Computed values

Within r2SCAN+rVV10, Ge2SbGaS5 [P3m1] (remark: doubtful: the gap is so narrow that the bands may be inverted) is found to have a m_h* (harmonic average over directions) of 0.468 m_0.

Cd5SSe4 [R3m] (biaxially strained by +3% in the (001) plane) was studied in DFT-PBEsol, where its m_h* (harmonic average over directions) equals 0.397 m_0, its elastic strain energy equals 12.55 meV atom⁻¹ and its half-trace of the in-plane stress tensor (compression negative) equals 2.520 GPa.

bütschliite K2CaC2O6 (biaxially strained by -3% in the (0001) plane) was studied in PBEsol+D3, where its m_h* (harmonic average over directions) equals 2.027 m_0.

Within DFT (LDA), CaPbHf2O6 [Amm2] is found to have a m_h* (harmonic average over directions) of 0.610 m_0.

Within DFT-PBE, cubic BaZrO3 [Pm-3m] (remark: doubtful) is found to have a m_h* (harmonic average over directions) of 1.253 m_0.

MgTiO3 [P4mm] (at 10 GPa) was studied in PBE+U (remark: doubtful), where its m_h* (harmonic average over directions) equals 1.504 m_0.

Within DFT-PBEsol, a nanosheet of GeSb2STe3 (-3% in-plane uniaxial strain perpendicular to the shortest lattice vector) (remark: doubtful: the gap is so narrow that the bands may be inverted) is found to have a m_h* (harmonic average over directions) of 0.143 m_0.

Within DFT-PBE, alpha-V2O5 (+3% biaxial (100) strain at constant perpendicular cell length) is found to have a m_h* (harmonic average over directions) of 4.325 m_0, an elastic strain energy of 8.855 meV atom⁻¹ and a half-trace of the in-plane stress tensor (compression negative) of 3.310 GPa.

alpha-Hg2MoO4 [C2/c] (uniaxial strain ∥ [001]: +0.8%) was studied in r2SCAN+rVV10, where its m_h* (harmonic average over directions) equals 0.562 m_0, its elastic strain energy equals 0.168 meV atom⁻¹ and its axial stress under uniaxial loading (tensile positive) equals 0.522 GPa.

Within DFT (LDA), spinel Y2CdS4 [Fd-3m] (under 1 GPa) is found to have a m_h* (harmonic average over directions) of 0.447 m_0.

W2Se3Te [P3m1] (+1% biaxial strain in the (0001) plane) was studied in PBE+D3(BJ), where its m_h* (harmonic average over directions) equals 0.881 m_0, its elastic strain energy equals 2.646 meV atom⁻¹ and its half-trace of the in-plane stress tensor (compression negative) equals 2.057 GPa.

TiO2-II [Pbcn] (+0.5% uniaxial strain along [001]) was studied in DFT (LDA), where its m_h* (harmonic average over directions) equals 1.417 m_0, its elastic strain energy equals 0.180 meV atom⁻¹ and its axial stress under uniaxial loading (tensile positive) equals 1.392 GPa. As measured, unstrained TiO2 (anatase, I41/amd) has a hole mass of 0.8 m_e (298 K).

Within DFT-PBE, Sr2TiSnO6 [I4/m] (remark: doubtful) is found to have a m_h* (harmonic average over directions) of 1.728 m_0.

Within optB88-vdW, MoS2 [R3m] (in the MoSe2 lattice) is found to have a m_h* (harmonic average over directions) of 0.808 m_0. As measured, unstrained MoS2 (2H, P63/mmc) has a hole mass of 0.8 m_e (in the basal plane, 20 K, ARPES).

Within DFT-PBE, beta-TaNO [P21/c] (uniaxial strain ∥ [100]: -0.75%) is found to have a m_h* (harmonic average over directions) of 1.260 m_0.

Cs2SiSe3 [C2/m] (+5.4% [001]/[010] shear strain) was studied in PBEsol+D3(BJ) (remark: doubtful: the differences between the cells may be largely numerical noise or rounding), where its m_h* (harmonic average over directions) equals 1.481 m_0.

Within DFT-PBE, HfZrGe2O8 [I-4m2] is found to have a m_h* (harmonic average over directions) of 2.306 m_0.

Cu2BiSbS4 [P21/m] (uniaxial strain ∥ [010]: -1.2%) was studied in DFT-PBE, where its m_h* (harmonic average over directions) equals 1.134 m_0, its elastic strain energy equals 0.788 meV atom⁻¹ and its axial stress under uniaxial loading (tensile positive) equals -0.874 GPa.

Within PBE+D3(BJ), Ca4PSbO [I4mm] (biaxially strained by +1.6% in the (001) plane) is found to have a m_h* (harmonic average over directions) of 0.323 m_0, an elastic strain energy of 4.811 meV atom⁻¹ and a half-trace of the in-plane stress tensor (compression negative) of 1.989 GPa.

BaSrCaMgSi2O8 [P3m1] (uniaxial strain ∥ [0001]: +1.5%) was studied in DFT-PBE (remark: doubtful), where its m_h* (harmonic average over directions) equals 2.872 m_0.

GaAlSb2 [R3m] was studied in GLLB-SC, where its m_h* (harmonic average over directions) equals 0.085 m_0.

CdZnSe2 [P3m1] was studied in DFT (r2SCAN), where its m_h* (harmonic average over directions) equals 0.368 m_0.

Within DFT (LDA), Mo2SeTe3 [P-3m1] (ordering with P-3m1 symmetry, 20% of pairs unlike) (remark: doubtful) is found to have a m_h* (harmonic average over directions) of 1.930 m_0.

monoclinic HfO2 (biaxially strained by -3% in the (001) plane) was studied in DFT-PBEsol (remark: doubtful), where its m_h* (harmonic average over directions) equals 2.068 m_0 and its elastic strain energy equals 28.94 meV atom⁻¹.